DFT results

DFT-HSE06 run on L12 Pt3In (Pm-3m), uniaxial [001] strain of +2.4% finished: atomic volume = 16 Å³ per atom [experimental value: unstrained Pt3In (Pm-3m): volume = 15.86 Å³/atom (diffraction)]
DFT (LDA) run on In4AsN2P (Cm) finished: enthalpy of mixing ΔH_mix from the Cm end members In4N3P and In4As3P = 87.47 meV atom⁻¹